## Cs2ThCl6 (Cmcm)
r2SCAN+rVV10 results
mean atomic volume: 31 A^3/atom
observed: Cs2ThCl6 (P-3m1): volume = 33.68 Å³/atom (diffraction)

## HfAl3C3 (P63/mmc)
PBE results
rigidity modulus: 142.1 GPa
modulus of elasticity in tension: 340 GPa

## TiVFe2Co4 (P4/mmm)
r2SCAN results
site magnetic moment (max.): 3.16 μ_B
μ_0M_s: 1.51 T
absolute value of the spin polarization at EF: 60 %
magnetic energy difference ΔE = E_other − EFM (lowest-energy other order): 145 meV per magnetic atom

## Eu2Pd2Cd (Immm)
r2SCAN results
site magnetic moment (max.): 6.84 μ_B
μ_0M_s: 1.41 T
absolute value of the spin polarization at EF: 41 %
magnetic energy difference ΔE = E_other − EFM (lowest-energy other order): 21 meV per magnetic atom

## NaFeBr4 (P212121)
r2SCAN+rVV10 results
mean atomic volume: 30 A^3/atom

## Ag2PdF6 (P-3m1)
r2SCAN+rVV10 results
enthalpy of formation: -1.4 eV atom⁻¹

## TlC4N3 (R-3c)
r2SCAN+rVV10 results
magnetic moment: 0.0 μB per atom

## huntite-type yttrium iron borate (R32)
r2SCAN results
mean atomic volume: 10 A^3/atom

## RbHfNF2 (I4/mmm)
PBE results
mean atomic volume: 16 A^3/atom

## RbAgHfF6 (Cmcm)
r2SCAN results
mean atomic volume: 16 A^3/atom

## manganese(III) phosphate (C2/c)
r2SCAN+U+rVV10 results
remark: the magnetic order is undecided
magnetic moment: 0.7 μB per atom

## Fe5O8 (C2/m)
r2SCAN+U results
D_calc: 4.78 g cm⁻³
energy above the lowest-energy combination of other phases: 92 meV atom⁻¹

## KNbTeO6 (Imma)
r2SCAN+rVV10 results
magnetic moment: 0.0 μB per atom

## BaPtPb3 (I4mm)
r2SCAN results
mean atomic volume: 30 A^3/atom

## K3Au3Sb2 (R-3m)
r2SCAN+rVV10 results
D_calc: 6.71 g cm⁻³
cohesive energy per atom: 2.98 eV atom⁻¹

## NaErSe2 (R-3m)
r2SCAN+rVV10 results
remark: 4f levels left out
theoretical band gap: 2.2 eV

## CrNb3Se6 (P6322)
PBE results
enthalpy of formation: -0.8 eV atom⁻¹

## NaBaBi (F-43m)
r2SCAN+rVV10 results
theoretical band gap: 1.1 eV

## K2NiH6 (Fm-3m)
r2SCAN results
theoretical Eg^dir: 3.75 eV

## aluminum arsenite (R-3)
DD-r2SCANH with spin-orbit coupling results
theoretical band gap: 6.4 eV

## LiTiCo2 (Fm-3m)
r2SCAN results
remark: the magnetic order is undecided
magnetic moment: 0.0 μB per atom

## BaLaCrO4 (Cmc21)
r2SCAN+U results
enthalpy of formation: -3.1 eV atom⁻¹

## orthorhombic thallium bromide
r2SCAN+rVV10 results
mean atomic volume: 33 A^3/atom
observed: TlBr (Pm-3m): volume = 31.52 Å³/atom (diffraction)

## TlZrF6 (Fm-3m)
r2SCAN results
theoretical band gap: 0.6 eV

## MnV2O5 (P-1)
r2SCAN+U results
magnetic moment: 0.9 μB per atom

## Rb4BaAs2 (Pnma)
r2SCAN+rVV10 results
D_calc: 3.46 g cm⁻³
energy above the lowest-energy combination of other phases: 37 meV atom⁻¹
cohesive energy per atom: 2.30 eV atom⁻¹
N(EF): 0.14 per eV per atom

## La6O5I6 (Pmm2)
r2SCAN+rVV10 results
mean atomic volume: 28 A^3/atom

## Li4CoO3(O2) (C2/m)
r2SCAN+U results
enthalpy of formation: -1.6 eV atom⁻¹

## Cs2BeCrCl6 (P21/m)
r2SCAN+rVV10 results
D_calc: 3.09 g cm⁻³
energy above the lowest-energy combination of other phases: 21 meV atom⁻¹
cohesive energy per atom: 3.65 eV atom⁻¹

## NaLiTl2Te4 (I-42m)
HSEsol results
magnetic moment: 0.0 μB per atom

## Ba2HfSnO6 (P4/mmm)
HSE06 results
mean atomic volume: 14 A^3/atom

## PbF2 (P4/nmm)
vdW-DF-cx results
mean atomic volume: 16 A^3/atom
observed: PbF2 (Fm-3m): volume = 17.38 Å³/atom (diffraction)